First-principles data

## NiAs-type SnCu [P63/mmc], +2% uniaxial strain along [0001]
DFT (LDA) results
volume per atom: 17.8 Å^3/atom
expt.: unstrained SnCu (P63/mmc): volume = 19.33 Å³/atom (diffraction)